First-principles data

## monoclinic Bi1 Mn2 Na3 O6 (space group C2/m), at p = 15 GPa
GGA-PBEsol results
net moment: 0.0 μB per atom

## orthorhombic TiSi (titanium monosilicide) (space group Cmmm), +1% uniaxial strain parallel to [001]
r²SCAN results
longest distance from Si to its first shell of neighbours: 2.817 Å
mean transverse strain: -0.343 %

## tetragonal Br5 Cs1 Sn2 (space group I4/mcm), -1.5% uniaxial strain parallel to [110]
GGA-PBEsol results
calculated band gap: 2.3 eV
measured: unstrained Br5 Cs1 Sn2 (I4/mcm): optical gap 3.3 eV (powder, diffuse reflectance)

## cubic Nb1 Pd7 (space group Fm-3m), at p = 3 GPa
r²SCAN results
bulk modulus: 218 GPa

## monoclinic Au2 Hg1 S3 Se1 Si1 (space group Cm), in the unit cell of Ag2HgSiS3Se
GGA-PBEsol results
elastic Debye temperature: 136.7 K

## trigonal Hg1 Pb1 S2 (space group P3m1), at p = 2 GPa
r²SCAN results
calculated band gap: 1.0 eV

## triclinic CuV2O6 (copper(II) metavanadate) (space group P-1), -0.8% (001) biaxial strain
r²SCAN results
largest spin moment on one atom: 0.662 μB
energy relative to the unstrained cell: 0.439 meV/atom
mean in-plane stress, positive in tension: -0.628 GPa
measured: unstrained CuV2O6 (triclinic, P-1): ordered moment 0.7 μB (for Cu, 0 K, powder neutron diffraction with NMR extrapolation)

## triclinic ordered HgGe0.5Si0.5As2 (space group P1)
GGA-PBEsol results
volume: 25 Å³ per atom

## rhombohedral I6 Li1 Os1 (space group R-3m), at p = 1 GPa
r²SCAN results
lattice constant a: 7.524 Å
lattice constant c: 20.51 Å
density: 4.748 g/cm³
mean distance to the nearest neighbour: 2.857 Å
mean distance from the I site to its first shell of neighbours: 2.666 Å

## rhombohedral Mg1 O6 Sn2 Sr1 (space group R3)
mBJ results
mean electron mass: 0.42 electron masses

## HfSSe, sheet
LDA+SOC results
electron affinity: 5.2 eV

## La2CoAg (space group R3m)
PET-OMat-S (machine-learned potential) results
bulk modulus: 43 GPa

## Ga4PBi3 (space group P-43m)
GGA-PBEsol results
volume: 28 Å³ per atom

## triclinic C8H6N2O2S4 (space group P-1)
revPBE0 results
calculated band gap: 2.6 eV

## orthorhombic Ag3 Ti2 (space group Cmcm)
SCAN+rVV10 results
remark: doubtful: it includes the strain energy of another functional's geometry
energy relative to the I4/mmm structure: -52.55 meV/atom

## B2 PdAl (space group Pm-3m), +0.5% uniaxial strain along [111]
rev-vdW-DF2 results
density of states within about 0.2 eV of the Fermi level: 0.317 states/eV per atom
mean Fermi velocity: 10.51 10⁵ m/s
energy relative to the unstrained cell: 0.230 meV/atom
uniaxial stress, positive in tension: 1.077 GPa